betaII-trilithium vanadate, under uniaxial strain of +1.6% in the [010] direction by r²SCANh → calculated band-gap energy 5.2 eV; vs experimental value: unstrained Li3VO4 (Pmn21): optical gap 3.87 eV (single crystal, UV-visible transmission edge)
Hf₂SnSiO₈ (I-4m2), +2% biaxial strain parallel to (100), zero out-of-plane strain by HSE06@PBE → calculated band-gap energy 4.5 eV
In2PSb (P3m1) by HSEsol → calculated band-gap energy 0.0 eV
Si₅C₄Ge (Cm), +2.4% biaxial strain parallel to (001), zero out-of-plane strain by GGA-PBEsol → calculated band-gap energy 0.0 eV
Ta₆AuPd (Pm-3) by MS2 → calculated band-gap energy 0.0 eV
V₃NbS₄Se₄ (P-6m2) by GGA-PBE → calculated band-gap energy 0.0 eV
InGaAl₂O₆ (R3), -3% equibiaxial strain in (10-10) by PBE0@PBE → calculated band-gap energy 5.5 eV
delafossite CuRhO₂ (R-3m) by HSE → calculated band-gap energy 2.3 eV; vs experimental value: band gap 1.9 eV (3-layer polytype, powder, absorption edge in diffuse reflectance)